Simulation summary

Task: estimate the PBEsol result for B4P3As (I-42m) (-3% uniaxial strain along [001]) (remark: doubtful).
Answer: total (electronic + ionic) dielectric constant 9.8

Q: What does HSE06 give for Cu₂HfSSe₂ (No. 12) (remark: doubtful: the k-points may have missed a band edge, or a crossing of bands)?
A: The calculated VBM–CBM gap is 1.59 eV.

Q: What does HSE06 give for Nb₁₀Mo (No. 12) (at a pressure of 8 GPa)?
A: The D(E) averaged from about 0.4 eV below to about 0.4 eV above EF is 0.985 states/eV per atom.

Task: estimate the PBEsol result for SrSe (Pm-3m) (on the lattice of BaSe).
Answer: me* 0.40 m_0

Task: estimate the r2SCAN result for keatite (silicon(IV) oxide) (No. 96) (+0.75% [001] uniaxial strain).
Answer: me* 0.53 m_0
As measured, SiO2 (amorphous) has an electron mass of 0.5 m_e (film, tunnelling effective mass, thermally grown thin oxide, Fowler-Nordheim tunnelling).

Task: estimate the PBEsol result for Ni₂PdCuIn₂ (No. 187) (remark: without LO-TO splitting).
Answer: highest phonon wavenumber at q = 0 (without LO–TO splitting) 243 1/cm

Q: What does PBEsol give for Ag₂ZnGa₂S₅ (No. 8) ((001) plane strained biaxially by -0.5%)?
A: The mean atomic volume is 20.5 Å³ per atom.

Task: estimate the DD-RSH-CAM result for C₆H₁₃ClN₂ (No. 36).
Answer: calculated lowest direct band-gap energy E_dir 8.483 eV

Task: estimate the LDA result for CdI2-type hafnium(IV) sulfide (-2% [0001] uniaxial strain).
Answer: calculated VBM–CBM gap 0.93 eV
In experiments on unstrained HfS2 (1T, CdI2-type, P-3m1), the band gap is 1.99 eV (300 K, optical absorption).

Task: estimate the r2SCAN+rVV10 result for TiW₂Al₆ (No. 21) (at a pressure of 6 GPa).
Answer: D(E) averaged from about 0.2 eV below to about 0.2 eV above EF 0.711 states/eV per atom

Q: What does HSE06 give for NaLaZr₂O₆ (No. 31)?
A: The calculated lowest direct band-gap energy E_dir is 5.400 eV and the energy relative to the R3 phase is -15.20 meV atom⁻¹.

Task: estimate the MACE-MPA-0 (machine-learned potential) result for Eu₂NiCuAs₂ (No. 187) (remark: without LO-TO splitting).
Answer: highest phonon wavenumber at q = 0 (without LO–TO splitting) 225 1/cm

Task: estimate the HSEsol result for TiZr₆Bi (No. 147).
Answer: D(E) averaged from about 0.4 eV below to about 0.4 eV above EF 1.030 states/eV per atom

Q: What does PBEsol give for V₆WPd (No. 139)?
A: The D(E) averaged from about 0.2 eV below to about 0.2 eV above EF is 0.803 states/eV per atom, the Hill shear modulus is 86.99 GPa, the E_Hill is 230.9 GPa, the second-order elastic constant C11 is 336.5 GPa, the second-order elastic constant C12 is 172.7 GPa and the second-order elastic constant C13 is 159.4 GPa.

Task: estimate the HSE06 result for Co4Ga (I4/m) (remark: doubtful: it includes the strain energy of another functional's geometry).
Answer: formation enthalpy -0.16 eV atom⁻¹

Q: What does PBEsol+SOC give for MgNi₂ (No. 62)?
A: The D(E) averaged from about 0.4 eV below to about 0.4 eV above EF is 1.060 states/eV per atom.